Simulation summary

DFT-r2SCAN run on KLiPb2S3 (Cm) finished: bulk modulus B = 8 GPa
PBEsol+D3 run on In3GaP3Sb (Cm), +3% uniaxial strain along [010], other dimensions held finished: computed energy band gap = 0.00 eV
rev-vdW-DF2 run on hafnium zirconium selenide Hf₂ZrSe₆ (R3̄) finished: computed minimum direct band gap = 1.037 eV
DFT-PBEsol run on strontium cadmium platinum oxide Sr₃CdPtO₆ (R3̄c) finished: volume = 14.0 Å3/atom; vs expt.: volume = 14.14 Å³/atom (293 K, diffraction)